compound, symmetry, case, theory, result, observed
2H-tungsten(IV) sulfide, -, "2D slab, 2 layers thick", r2SCAN+D3(BJ), E_vac − E_CBM 3.92 eV, "WS2 (R3m): electron affinity = 3.62 eV (film, 1 layer, inverse photoemission with UPS)"
Sn3GeO8, Immm, "In dopant on a Sn site (site 2 of 2), 1 of 6 replaced", PBEsol, length of lattice vector a 6.288 angstrom; length of lattice vector b 6.647 angstrom; c-axis lattice parameter 6.707 angstrom; average distance from the dopant site to its 6 nearest neighbors 2.127 angstrom; change in average atomic volume 1.460 %, -
HfZrC2, R-3m, -, PBE, "near-Fermi-level density of states (DOS, window half-width ≈ 0.2 eV) 0.146 states/eV per atom", -
AuCuSn2, P-3m1, -, WC, "near-Fermi-level density of states (DOS, window half-width ≈ 0.2 eV) 0.323 states/eV per atom; average Fermi velocity 11.53 10⁵ m/s", -